DFT results

1. Mg2SeTe (P3m1), [0001]–[1-100] shear strain: +6.75%: PBEsol (remark: without LO-TO splitting) maximum zone-center phonon frequency (no LO-TO splitting) 292 1/cm
2. HgZnSe2 (P63mc): PBEsol elastic stiffness c44 16.94 GPa, ν (Hill average) 0.347, longitudinal wave speed c_L in a polycrystal 3.430 km s⁻¹, transverse elastic wave velocity in the polycrystal 1.661 km s⁻¹, Debye temperature from elastic constants 188.9 K
3. Si2CGe (Fmm2), -0.8% axial strain in the [001] direction: HSE06 (remark: without LO-TO splitting) maximum zone-center phonon frequency (no LO-TO splitting) 719 1/cm
4. BeZnPb2Sb2As2 (P1): PBEsol volume per atom 27 Å³/atom
5. RhAgCu4 (P4/mmm): PET-OMAD-S (machine-learned potential) incompressibility 160 GPa
6. La3Y3Li3Mg2Al (Imm2): r2SCAN mass density 3.817 g/cm^3, average distance from each atom to its closest neighbor 3.270 Å, a-axis lattice constant 5.415 Å, lattice constant b 16.26 Å, cell length c 7.707 Å, average nearest-neighbor distance at the 14-coordinate Li site 3.546 Å
7. EuPtSn2Si (I4mm): LDA+U density of states N(E) averaged over approximately E_F ± 0.2 eV 0.276 states/eV per atom, spin polarization around the Fermi energy 1.46 %, largest atomic spin magnetic moment 6.744 μ_B
8. TiMo5CuAg (Pmm2): MS-B86bl density of states N(E) averaged over approximately E_F ± 0.2 eV 1.068 states/eV per atom
9. SrZrPt2 (P4/mmm): vdW-DF2 volume per atom 24 Å³/atom
10. strontium monotelluride (R3m): PBE0 computed minimum vertical band gap 3.756 eV [observed: SrTe (Fm-3m): smallest direct gap 3.6 eV (optical spectroscopy)]
11. TiCu3 (Pm-3m): EAM (force field) (remark: without LO-TO splitting) maximum zone-center phonon frequency (no LO-TO splitting) 294 1/cm
12. zinc metasilicate ilmenite: evGW0@r2SCAN computed band gap 6.9 eV
13. SbNO (P32): PET-OMat-S+D3(BJ) (machine-learned potential) volume per atom 16 Å³/atom
14. Ga2AlP2Sb (P3m1): r2SCAN lowest ω_opt(Γ) (< 0 if imaginary) 53.31 1/cm, mean κ_lat (T = 300 K) 23.39 W/m-K, lattice thermal conductivity perpendicular to the c axis at 300 K 27.39 W/m-K, c-axis κ_lat at 300 K 15.38 W/m-K, mean κ_lat of the monoisotopic crystal at T = 300 K 23.93 W/m-K
15. Zr2CAs (P63/mmc), constrained to the Ti2CAs lattice: r2SCAN average distance from each atom to its closest neighbor 2.298 Å, average nearest-neighbor distance at the 3-coordinate Zr site 2.209 Å
16. Ag2TeBr6 (R-3): r2SCAN (remark: doubtful: it includes the strain energy of another functional's geometry) ΔH_f -0.6 eV atom⁻¹